Computed values

With PET-OMAD-S (machine-learned potential), we obtain for Hf$_{2}$TaC$_{3}$ in Immm, no. 71 (remark: without LO-TO splitting) a highest optical phonon frequency at Γ of 646 cm-1.
Calculations on Al$_{3}$PAs$_{2}$ in Imm2, no. 44 with GGA-PBEsol (remark: without LO-TO splitting) yield a highest optical phonon frequency at Γ of 417 cm-1.
With SevenNet-l3i5 (machine-learned potential), we obtain for PtNiSi in P63/mmc a K$_{0}$ of 235 GPa.
With MACE-MPA-0+D3(BJ) (machine-learned potential), we obtain for W2Mo2S7Se in Cm (+1% uniaxial strain along [001]) an E$_{strain}$ of 1.311 meV atom⁻¹ and a tension-positive uniaxial stress of 2.301 GPa.
Calculations on ScInN$_{2}$ in P4/mmm, no. 123 with GGA-PBE yield a mean atomic volume of 12.3 Å³ per atom.
Calculations on Cs$_{2}$SnGeCl$_{6}$ in Pm, no. 6 with GGA-PBEsol yield a mean atomic volume of 33.8 Å³ per atom.
With GGA-PBEsol, we obtain for wolframite-type MgWO$_{4}$ ((100)-plane biaxial strain: +0.8%) a lowest q = 0 optical phonon frequency ν$_{opt}$ (minus sign if imaginary) of 98.48 cm-1, an average high-frequency dielectric constant of 4.429 and a n$_{avg}$ (long-wavelength limit, mean over directions) of 2.105. Experiment gives unstrained MgWO4 (P2/c) a refractive index of 1.988 (at 633 nm, least principal value, prism coupler).
With GGA-PBE, we obtain for Ga3Ge in P63/mmc an average DOS within approximately ±0.2 eV of the Fermi level of 0.471 states/eV per atom.
Calculations on NaBiS2 in R-3m (+0.8% biaxial strain in the (0001) plane) with GGA-PBEsol yield a total (electronic + ionic) dielectric constant of 42.4.
Calculations on AgNO$_{2}$ in Imm2, no. 44 with r2SCAN meta-GGA yield a calculated band gap of 1.45 eV.
With GGA-PBE, we obtain for ScLuO$_{3}$ in P3m1, no. 156 (+3.6% biaxial strain in (0001), no Poisson relaxation) (remark: doubtful) an E$_{strain}$ of 35.73 meV atom⁻¹.
With HSE03, we obtain for Y$_{2}$O$_{3}$ in R$\bar{3}$c, no. 167 a calculated band gap of 5.77 eV. In the lab, Y2O3 (Ia-3) shows an optical gap of 5.61 eV (polycrystal, Tauc analysis of the UV absorption edge).
With PET-OMAD-S+D3(BJ) (machine-learned potential), we obtain for InAlPAs in R3m, no. 160 ((0001)-plane biaxial strain: -1%) a lowest q = 0 optical phonon frequency ν$_{opt}$ (minus sign if imaginary) of 56.74 cm-1.
With GGA-PBEsol, we obtain for ZrVN$_{2}$ in P4/mmm, no. 123 (in the ZrNbN$_{2}$ lattice) (remark: doubtful) a DOS spin polarization near E$_{F}$ of 50.34 % and a maximum local spin moment of 1.311 μ_B.
Calculations on Na$_{2}$PdC$_{2}$ in P$\bar{3}$m1, no. 164 ((0001)-plane biaxial strain: +2%) with GGA-PBE yield an electron effective mass m* of 0.23 m0.
With PBE+U, we obtain for Rb$_{2}$Mn$_{4}$O$_{9}$ in P4$_{2}$/m, no. 84 a mean atomic volume of 16.5 Å³ per atom.
Calculations on SnZnTe$_{2}$ in P$\bar{6}$m2, no. 187 with DFT-LDA yield a mean atomic volume of 35.7 Å³ per atom.
With rSCAN, we obtain for In$_{2}$GaSe$_{2}$S$_{2}$ in P3m1, no. 156 (8 GPa) an average DOS within approximately ±0.2 eV of the Fermi level of 0.483 states/eV per atom.
With PET-OMat-S (machine-learned potential), we obtain for Na$_{6}$LiAgS$_{4}$ in C2/m, no. 12 ((010)-plane biaxial strain: -2%) an E$_{strain}$ of 3.209 meV atom⁻¹ and an average in-plane stress (σ$_{xx}$ + σ$_{yy}$)/2 (tensile > 0) of -1.112 GPa.
Calculations on Li$_{3}$As in Fm$\bar{3}$m, no. 225 with revPBE+D3(BJ) yield a mean atomic volume of 12.8 Å³ per atom. When Li3As (P63/mmc) is measured, the volume is 16.27 Å³/atom (diffraction).
Calculations on LaB6 in Pm-3m (+4.5% shear strain between [110] and [001]) with PET-OMat-S (machine-learned potential) (remark: without LO-TO splitting) yield a highest optical phonon frequency at Γ of 1259 cm-1. Measurements on unstrained LaB6 (Pm-3m) find a highest zone-centre phonon of 1258 cm⁻¹ (A1g, highest Raman-active mode, Raman scattering).
Calculations on BaZnOS in Cmcm, no. 63 (under uniaxial strain of -2% in the [100] direction) with r2SCAN+D3(BJ)-ATM yield an E$_{strain}$ of 2.639 meV atom⁻¹ and a tension-positive uniaxial stress of -2.197 GPa.
Calculations on Al$_{2}$AsP in R3m, no. 160 with GGA-PBE yield a formation enthalpy of -0.55 eV/atom.
Calculations on TaIrO$_{4}$ in P2$_{1}$/c, no. 14 (10 GPa) with r2SCAN meta-GGA yield an electron effective mass m* of 0.84 m0.
With GGA-PBEsol, we obtain for SiRu in R$\bar{3}$m, no. 166 a formation enthalpy of -0.46 eV/atom. In experiments on SiRu (phase not stated), the formation enthalpy is -84.5 kJ/mol (298 K).
With PBE+D3, we obtain for SnSiC$_{2}$ in R3m, no. 160 (remark: without LO-TO splitting) a highest optical phonon frequency at Γ of 870 cm-1.
With MEAM (force field), we obtain for MnFe$_{2}$Co in R$\bar{3}$m, no. 166 (under uniaxial strain of -2% in the [11$\bar{2}$0] direction) an E$_{strain}$ of 2.498 meV atom⁻¹ and a tension-positive uniaxial stress of -3.557 GPa.
With GGA-PBEsol, we obtain for layered hexagonal AlN ((10$\bar{1}$0)-plane biaxial strain: +1.5%) a mean atomic volume of 9.9 Å³ per atom. In the lab, unstrained AlN (P63mc) shows a volume of 10.43 Å³/atom (diffraction).
With r2SCAN meta-GGA, we obtain for YSc$_{2}$P$_{3}$ in P4/mmm, no. 123 a calculated density of 3.702 g/cm3, a ⟨d$_{NN}$⟩ of 2.684 Å, a length of lattice vector a of 3.864 Å, a c-axis lattice parameter of 16.33 Å and a mean bond length between the P site and its 6 nearest neighbours of 2.729 Å.
Calculations on Fe2CoPd in P4/mmm (on the lattice of Fe2CoNi) with DFT-LDA yield an average DOS within approximately ±0.2 eV of the Fermi level of 1.175 states/eV per atom, a mean Fermi speed of 3.053 10⁵ m/s and a maximum local spin moment of 2.325 μ_B.
Calculations on a sheet of GeSb2S4 with r2SCAN+rVV10 yield a calculated band gap of 0.29 eV.
Calculations on Sc$_{2}$YN$_{3}$ in Immm, no. 71 with DFT-LDA yield a lowest q = 0 optical phonon frequency ν$_{opt}$ (minus sign if imaginary) of 158.1 cm-1.